First-principles data

Fe3CoPt3Ni5 (Pmmm) was studied in EAM (force field), where its lowest optical phonon frequency at Γ (imaginary shown as negative) equals 75.70 cm^-1.
Within PBEsol, a 2D slab of Pt3SeS5 (in-plane strain: +0.75%, biaxial) is found to have a computed VBM–CBM gap of 1.64 eV.
Within vdW-DF-cx, zinc chloride (Pna2_1) (-1.6% [010] uniaxial strain) is found to have a computed min. direct gap of 4.462 eV.
Within PBE, InAl2N3 (Cm) (-1.6% biaxial strain in the (100) plane) is found to have an electron band mass of 0.23 mₑ.
Within PBE, LiNiO2 (P4/mmm) (+1.5% biaxial strain in the (110) plane) (remark: doubtful) is found to have a relative change in the (110) interplanar spacing of -1.212 %.
W4S5Se3 (P3m1) (-3% biaxial strain in the (0001) plane) was studied in GFN1-xTB (tight binding), where its strain energy equals 23.85 meV/atom and its ⟨σ∥⟩ (tension positive) equals -7.606 GPa.
ordered In0.5Ga0.5N (Cm) (-0.5% [001] uniaxial strain) was studied in PBEsol, where its computed min. direct gap equals 0.447 eV. Measurements on In0.5Ga0.5N (alloy, wurtzite, P63mc) find a band gap of 1.75 eV (film, 295 K, optical absorption).
Within PBE+D3(BJ), Sb2SSeTe (R3m) is found to have a C33 of 49.01 GPa, a C44 of 31.44 GPa and a Hill-averaged Poisson ratio of 0.240.
Within r2SCAN, MnMoN2 (P-6m2) (at 12 GPa) is found to have a cell volume per atom of 9.1 Å³/atom.
Within PBEsol, Cd3BN3 (P4/mmm) (+1% [100] uniaxial strain) is found to have a cell volume per atom of 13.2 Å³/atom.
thortveitite-type cadmium pyrovanadate ((001) plane strained biaxially by -3.6%, remaining dimensions unchanged) was studied in PET-MAD-S 1.6 (machine-learned potential), where its strain energy equals 24.03 meV/atom and its ⟨σ∥⟩ (tension positive) equals -8.174 GPa.
Within PET-OMat-S (machine-learned potential), Sn2GeSi (I212121) (remark: without LO-TO splitting) is found to have a highest optical phonon frequency at Γ of 339 cm^-1.
scandium niobate (Cmmm) was studied in mBJ, where its electron band mass equals 0.95 mₑ.
Within PBEsol, a 2D slab of ZrSnSe4 (in-plane strain: +0.8%, biaxial) is found to have a mean density of states in a window of roughly ±0.2 eV centred on EF of 0.204 states/eV per atom, a strain energy of 1.045 meV/atom and an avg. in-plane σ2D (tension > 0) of 0.539 N/m.
Within PET-OMat-S+D3(BJ) (machine-learned potential), CuIn5S4Se4 (Cmm2) (-4.5% [010] uniaxial strain) is found to have a strain energy of 8.313 meV/atom and a uniaxial tensile stress (negative in compression) of -2.409 GPa.
tetragonal calcium titanate (ε_biax = +2.4% in the (001) plane) was studied in rigid-ion Morse (force field), where its cell volume per atom equals 11.6 Å³/atom. As measured, unstrained CaTiO3 (I4/mcm) has a volume of 11.76 Å³/atom (298 K, diffraction).
CaAuBi (F-43m) was studied in PBE+D3, where its ΔHf equals -0.71 eV atom⁻¹.
nickel monosilicide (Pmmn) (ε_biax = +1.2% in the (100) plane) was studied in PBEsol, where its mean density of states in a window of roughly ±0.2 eV centred on EF equals 0.271 states/eV per atom, its average Fermi velocity equals 5.737 10⁵ m/s, its strain energy equals 1.972 meV/atom and its ⟨σ∥⟩ (tension positive) equals 2.211 GPa.
AlGaS2Te (Imm2) was studied in PBEsol, where its ΔHf equals -0.71 eV atom⁻¹.
CoAl2 (Cmmm) (at a pressure of 15 GPa) was studied in r2SCAN, where its mean density of states in a window of roughly ±0.2 eV centred on EF equals 0.348 states/eV per atom.
Si2CGe (P-4m2) was studied in PBE (remark: without LO-TO splitting), where its highest optical phonon frequency at Γ equals 609 cm^-1.
V2MoS6 (P42/mnm) (at 10 GPa) was studied in PBEsol, where its computed VBM–CBM gap equals 0.00 eV.
MgSnO2 (P2_1/m) (under +3.6% shear between [001] and [010]) was studied in r²SCAN+D3(BJ), where its average nearest-neighbour interatomic distance equals 2.022 Å, its min. Mg–1NN distance equals 1.979 Å and its maximum first-shell Mg–neighbour separation r_max equals 2.008 Å.
Within PBE, Li2TaNbO6 (C2) is found to have a cell volume per atom of 12.5 Å³/atom.
Within MACE-MPA-0 (machine-learned potential), Hf2NbTi2C5 (R3m) (ε_biax = +1.5% in the (0001) plane) is found to have a cell volume per atom of 11.7 Å³/atom.
gallium arsenide (P4/mmm) was studied in SCAN, where its ΔHf equals 0.27 eV atom⁻¹. As measured, GaAs (F-43m) has a formation enthalpy of -87.7 kJ/mol (298 K, tin solution calorimetry).
InVSe4 (P21/c) (spins ferromagnetic) was studied in WC, where its computed VBM–CBM gap equals 0.00 eV.
Within PBEsol, Ba3ZrHf2O9 (P4/mmm) (ε_biax = -0.5% in the (001) plane) is found to have a strain energy of 1.016 meV/atom and a ⟨σ∥⟩ (tension positive) of -1.985 GPa.
barium manganese fluoride (Cmc2_1) (without spin polarization) was studied in PBE, where its energy relative to the FM-initialized state equals 2691 meV per Mn atom.
Within PBE, AlB2-type lutetium diboride (P6/mmm) is found to have a lowest optical phonon frequency at Γ (imaginary shown as negative) of 358.8 cm^-1.
Within PBE, NbVW2 (P2/m) (P2/m order with 50% unlike pairs) is found to have a cell volume per atom of 15.9 Å³/atom.
HfWN2 (P-6m2) (-1.2% biaxial strain in the (0001) plane) was studied in PBEsol, where its computed VBM–CBM gap equals 0.00 eV.